Computed values

hexagonal YZnSn (P63/mmc) by HISS → calculated band gap 0.0 eV
monoclinic Cs2Hg2Br2I3Cl (Pm), -1.6% uniaxial strain along [001] by HSE06 (remark: doubtful: it relaxed to a cell whose proportions differ from the given one's by over 8%) → calculated band gap 3.4 eV
monoclinic Co2Ru4Ni6Cu3 (C2/m), -1.5% uniaxial strain along [010] by HSE06 → calculated band gap 0.0 eV
orthorhombic PtCo4Ni3 (Pmm2), -2% biaxial strain in the (010) plane by HISS → calculated band gap 0.0 eV
monoclinic Mo3AgO8 (C2/m) by LDA → calculated band gap 0.0 eV
orthorhombic MgHg2ZnTe4 (Pmm2), -1% uniaxial strain along [001] by r²SCAN → calculated band gap 0.7 eV
cubic Ba4Fe (Pm-3m) by r²SCAN → calculated band gap 0.0 eV
monoclinic C31H19N3 (Cc), -1% biaxial strain in the (001) plane by CAM-B3LYP → calculated band gap 6.0 eV
TaPt2Se3Te3 (Cm), at 2 GPa by HSE06+D3(BJ) → calculated band gap 0.0 eV
MAX-phase Zr2InN, +1.6% biaxial strain in the (0001) plane, other dimensions held by HISS → calculated band gap 0.0 eV
Ca2Ti2As2OCl2 (I4/mmm), -0.75% biaxial strain in the (001) plane by HSE06 → calculated band gap 0.0 eV
orthorhombic PtCo5Al6 (Cmmm), at 8 GPa by PBEsol → calculated band gap 0.0 eV
orthorhombic Fe2AlB2 (Cmmm), +3.6% uniaxial strain along [100] by SCAN → calculated band gap 0.0 eV; vs measured: unstrained Fe2AlB2 (Cmmm): band gap 0 eV (metallic, no gap)
rhombohedral MnRuRhGa (R3m) by LDA → calculated band gap 0.0 eV
LaIrSbO6 (P-31c) by PBEsol+SOC → calculated band gap 0.0 eV
monoclinic AuAg2Sn4 (C2/m), +1.5% biaxial strain in the (001) plane by HSE06 → calculated band gap 0.0 eV
BaGa4O7 (Pmn21) by PBE0 → calculated band gap 5.3 eV
monoclinic Mn2Ir (C2/m) by r²SCAN → calculated band gap 0.0 eV
MgCd2Te3 (Cm), Cm order by HSE06 → calculated band gap 2.0 eV
orthorhombic C8H4Cr2Se8P2 (Cmce) by HSE06 → calculated band gap 1.5 eV
CuAu-I-type PtMn, +3% biaxial strain in the (100) plane by PBEsol → calculated band gap 0.0 eV; vs measured: unstrained PtMn (P4/mmm): band gap 0 eV (metallic, no gap)
orthorhombic La2NiCuSi4 (Amm2), -2.4% biaxial strain in the (001) plane by PBEsol → calculated band gap 0.0 eV
Cu2SiS3 (Cc), on the lattice of Cu2SiSe3 by GLLB-SC → calculated band gap 2.8 eV; vs measured: unstrained Cu2SiS3 (phase not stated): band gap 2.56 eV
Cu2MnSiS3Se (Cm), on the lattice of Cu2CdSiS3Se by GW (G0W0 from r²SCAN) → calculated band gap 1.9 eV
W3Hf2Ta3C8 (P2/m), on the lattice of Cr3Hf2Ta3C8 by r²SCAN → calculated band gap 0.0 eV
trigonal Al6NP4As (P3m1), at 6 GPa by M06-SX → calculated band gap 1.2 eV
rhombohedral NiAg3Al3 (R3m) by r²SCAN → calculated band gap 0.0 eV
orthorhombic RbNbS3 (Amm2), on the lattice of KNbS3 by HSE06 → calculated band gap 0.5 eV
tetragonal TiGeO4 (I41/amd) by SCAN+rVV10 → calculated band gap 3.2 eV
orthorhombic ordered Sn0.25Ge0.125Si0.625 (Cmm2) by B3PW91 → calculated band gap 1.1 eV
Cd3Al2Se6 (R3), on the lattice of Zn3Al2Se6 by evGW@r²SCAN → calculated band gap 3.0 eV
cubic ScAlBr6 (Fm-3m) by HSE06 → calculated band gap 2.5 eV